Computed values

ZnLa4HgSe8 (I-4), +1% biaxial strain in the (001) plane by PBEsol+U -> computed band gap 1.4 eV
Pt<sub>5</sub>Ba (P6/mmm), (0001) biaxial strain, ε<sub>∥</sub> = -1.5%, ε<sub>⊥</sub> = 0 by r²SCAN -> computed band gap 0.0 eV
InGa2Sb3 (P63mc) by LDA -> computed band gap 0.0 eV
tetragonal silicon disulfide by LDA -> computed band gap 2.6 eV
2H-silicon by HSE06@PBE -> computed band gap 1.0 eV [experiment: band gap = 1.2 eV (4-layer polytype, optical transmission)]
Sn<sub>3</sub>Si<sub>3</sub>P<sub>8</sub> (P-6), pressurized to 0.5 GPa by LDA -> computed band gap 0.0 eV
Sn<sub>3</sub>S<sub>2</sub>Se<sub>4</sub> (R3), pressurized to 2 GPa by HSE06@PBE -> computed band gap 1.0 eV
V<sub>2</sub>ScK<sub>2</sub>CsO<sub>8</sub> (P-3m1), under uniaxial strain of -3% in the [11-20] direction by r²SCAN -> computed band gap 3.5 eV
ZnCdMg<sub>2</sub>O<sub>4</sub> (P3m1), -1% (11-20) biaxial strain by HSE06@PBE -> computed band gap 2.4 eV
NbTaO<sub>5</sub> (P2/m), +1.5% (001) biaxial strain by HSE06@PBE -> computed band gap 3.7 eV
Ga<sub>4</sub>ZnCdO<sub>8</sub> (F-43m), same cell size and shape as CdZnAl<sub>4</sub>O<sub>8</sub> by PBE0 -> computed band gap 5.1 eV
SnAl<sub>2</sub>SrO<sub>6</sub> (I-42m) by HSEsol -> computed band gap 2.4 eV
VCrO<sub>3</sub> (R3c) by vdW-DF-cx -> computed band gap 0.0 eV
Hg<sub>4</sub>PbSeTe<sub>4</sub> (R3m) by HSE -> computed band gap 0.2 eV
MoWS<sub>2</sub>Se<sub>2</sub> (P-6m2), +2% (0001) biaxial strain by B3PW91 -> computed band gap 1.0 eV [experiment: MoWS2Se2 (alloy, P63/mmc): optical gap = 1.74 eV (nanostructure, UV-Vis absorbance)]
W<sub>2</sub>Hf<sub>4</sub>BN (P-3m1) by r²SCAN -> computed band gap 0.0 eV
zinc-blende cadmium telluride (F-43m) by GW (G0W0@PBE) -> computed band gap 1.2 eV [experiment: band gap = 1.56 eV (0 K)]
Sn<sub>4</sub>Se<sub>3</sub>S (Pm-3m), (111) biaxial strain, ε<sub>∥</sub> = +3.6%, ε<sub>⊥</sub> = 0 by r²SCAN -> computed band gap 0.0 eV [experiment: unstrained Sn4Se3S (alloy, Pnma): band gap = 0.99 eV (77 K)]
SnSeTe (P3m1), same cell size and shape as ZrSeTe by LDA -> computed band gap 0.0 eV
zinc-blende ZnS by HSE -> computed band gap 3.2 eV [experiment: band gap = 3.54 eV (β, 300 K)]
GaAl2N3 (P3m1), +3% uniaxial strain along [0001] by HSE06@PBE -> computed band gap 4.0 eV [experiment: GaAl2N3 (alloy, P63mc): band gap = 4.87 eV (film, optical transmittance and reflectance)]
HfSnGeSiO8 (P2) by GGA-PBEsol -> computed band gap 2.5 eV
SiGe (Cm) by GW (G0W0@PBE) -> computed band gap 0.9 eV [experiment: Si0.5Ge0.5 (alloy, amorphous): optical gap = 1.43 eV (film, hydrogenated a-Si,Ge:H, about 50 at.% Ge, magnetron sputtered, Tauc plot)]
Au5HI4 (I4/mmm) by HSE03 -> computed band gap 0.6 eV